BiTeI in P3m1 / optB88-vdW / volume per atom 39.0 Å^3/atom
phenakite (Be2SiO4) / DFT-HSE06 / static dielectric constant ε_0 5.9 [expt.: static permittivity 6.22]
diopside (CaMgSi2O6) in #15 / vdW-DF3-opt2 / ΔH_f -3.12 eV atom⁻¹ [expt.: formation enthalpy -765.4 kcal/mol (diopside, 298 K)]
GdAg2 in #139 / HSE06+D3 / volume per atom 20.7 Å^3/atom [expt.: volume 21.84 Å³/atom (diffraction)]
layered LiCoO2 in #166 / PBEsol, Reuss's bound at 300 K, on the crystal relaxed again in that / bulk modulus B_0 142 GPa [expt.: bulk modulus 149.2 GPa]
Ta4AlC3 MAX phase / revPBE+D3 / ΔH_f -0.57 eV atom⁻¹
CrOCl in Pmmn / DFT (LDA) / aggregate shear modulus 31.0 GPa / isotropic modulus of elasticity E 76.6 GPa / isotropic Poisson's ratio 0.236 / stiffness matrix element C11 142 GPa / stiffness matrix element C12 27.6 GPa / stiffness matrix element C13 17.5 GPa
Cu2MgSiS4 in Pmn21 / r2SCAN+D4 / ΔH_f -0.86 eV atom⁻¹